Calculated properties

r2SCAN+rVV10 run on Ir2AlGe2 (P3m1) finished: magnetic moment per atom = 0.00 μB per atom
DFT (r2SCAN) run on N7 Ti8 (Fm-3m) finished: bulk modulus B = 264 GPa
DFT (r2SCAN) run on BaSi2 (P63/mmc) finished: atomic volume = 25.3 Å³ per atom [experimental value: BaSi2 (P-3m1): volume = 25.20 Å³/atom (diffraction)]
Boltzmann equation in r2SCAN run on Ca1 Co1 N2 Sr1 (C2/m) (remark: without scattering by spins) finished: ratio of the largest to the smallest principal lattice thermal conductivity at 300 K calculated with r2SCAN = 1.9, minimum over directions of the r2SCAN lattice thermal conductivity (LTC) at 300 K = 4.44 W m⁻¹ K⁻¹, κl,avg (300 K, phonon BTE, r2SCAN) = 6.72 W m⁻¹ K⁻¹
r2SCAN with the gap of HSE06, with independent particles run on Al1 O6 Te1 Y1 (P-31c) finished: largest principal refractive index in the long-wavelength limit = 1.84, WDD single-effective-oscillator energy Eo = 11.5 eV
r2SCAN+rVV10 run on Mg2PdAgGeSb (P21/m) finished: a* − b* = 1.0
Boltzmann equation in PET-MAD, on a structure that the potential relaxed and DFT didn't run on As1 P1 Sr1 Th1 (I41md), temperature: 300, grain: 50 finished: mean phonon thermal conductivity κph at 300 K from the Peierls-Boltzmann equation with a learned interatomic potential = 6.21 W m⁻¹ K⁻¹, largest principal value of the lattice thermal conductivity tensor at 300 K (machine learning interatomic potential, phonon BTE) = 7.25 W m⁻¹ K⁻¹, phonon thermal conductivity κph in the direction where it is lowest, from the Boltzmann equation with an ML potential at 300 K = 4.12 W m⁻¹ K⁻¹, MLIP-based Boltzmann-transport lattice thermal conductivity anisotropy (highest/lowest direction) at 300 K = 1.76, mean lattice contribution to the thermal conductivity at 300 K with all elements monoisotopic (Boltzmann equation, machine-learnt potential) = 6.24 W m⁻¹ K⁻¹, MLIP-BTE average phonon linewidth normalized by frequency at 300 K = 1.43 %
DFT (r2SCAN) run on B4 Hf1 Ta1 (P6/mmm), (10-13) facet finished: surface energy per unit area = 2.70 J m⁻²
DFT (r2SCAN) run on LiLuF4 (P4/nbm) finished: G-modulus = 27 GPa, elastic modulus = 74 GPa
linear response in r2SCAN run on B2 C1 Pt2 Y1 (I4/mmm) finished: λe-ph = 1.30
r2SCAN+rVV10 run on Ag2SiSeS2 (Cmc21), (010) surface finished: surface energy per unit area = 0.40 J m⁻²
DFT (r2SCAN) run on As2 Bi1 Cs5 Si1 (P21/m), (001) facet (remark: perhaps lowered by a distortion) finished: surface energy per unit area = 0.15 J m⁻²
r2SCAN+rVV10 run on Bi4 O12 Ti3 (Aea2) finished: atomic volume = 12.7 Å³ per atom [experimental value: Bi4 O12 Ti3 (Fmmm): volume = 12.97 Å³/atom (diffraction)]
DFT (r2SCAN) run on Ag1 F5 Mg1 (Imma), (001) facet (remark: may be polar) finished: surface energy per unit area = 0.30 J m⁻²
DFT (r2SCAN) run on Al1 Na1 O2 (I-42d) finished: ρ = 2.81 g/cc, energy above the lowest-energy combination of other phases = 13 meV atom⁻¹, cohesive energy = 5.39 eV atom⁻¹ [experimental value: Al1 Na1 O2 (β, Pna21): density = 2.74 g/cm³]
G0W0 from r2SCAN run on Ag1 Au1 Hg1 (P3m1) finished: τe at 2 eV (G₀W₀) = 16.8 fs, G₀W₀ IMFP for 2 eV electrons = 21.2 nm, G₀W₀ IMFP for 5 eV electrons = 4.3 nm, G0W0 hole lifetime at 2 eV = 16.2 fs, hole IMFP at 2 eV (G0W0) = 14.7 nm
DFT (r2SCAN) run on Cu14 Si3 Zn9 (R3m), (02-21) facet finished: surface energy per unit area = 1.36 J m⁻²
r2SCAN+U run on FeCrRhO4 (Imma) finished: ρ = 5.99 g/cc, energy above the lowest-energy combination of other phases = 28 meV atom⁻¹
hybrid DFT (HSE06) run on Al1 Cu1 Te2 (I-42d) finished: calculated electronic band gap = 2.27 eV [experimental value: band gap = 2.06 eV]
DFT (r2SCAN) run on Ir2 Li1 Tb3 (P-3m1) finished: ρ = 11.63 g/cc, DOS at the Fermi level = 0.45 per eV per atom
r2SCAN+rVV10 run on S4 Sc3 (Cmmm) finished: heat of formation = -2.24 eV atom⁻¹
DFT (r2SCAN) run on ZrW2O8 (P-3m1) finished: heat of formation = -2.65 eV atom⁻¹
r2SCAN, from the optical spectrum run on Ga5 O8 Zn1 (F-43m) finished: intraband plasma frequency = 2.99 eV
hybrid DFT (HSE06) run on LiSm3SnS7 (P63) finished: heat of formation = -1.76 eV atom⁻¹